## Y6Al2N (Fm-3m), (110) surface
r²SCAN results
remark: perhaps lowered by a distortion
γ_surf: 1.2 J/m²

## Ti-W compound Ti2W (P-3m1)
r²SCAN+rVV10 results
net magnetic moment μ: 0.0 μB per atom

## molybdic oxide (P2_12_12_1)
HSE results
calculated smallest direct band-gap energy Eg,dir: 2.97 eV
measured: MoO3 (orthorhombic alpha-MoO3, Pnma): smallest direct gap 3.2 eV (nanostructure, diffuse reflectance spectroscopy)

## wurtzite cadmium(II) selenide (P6_3mc)
r²SCAN+rVV10 results
formation energy from the elements: -0.7 eV atom⁻¹
measured: formation enthalpy -144.8 kJ/mol (hexagonal, 298 K)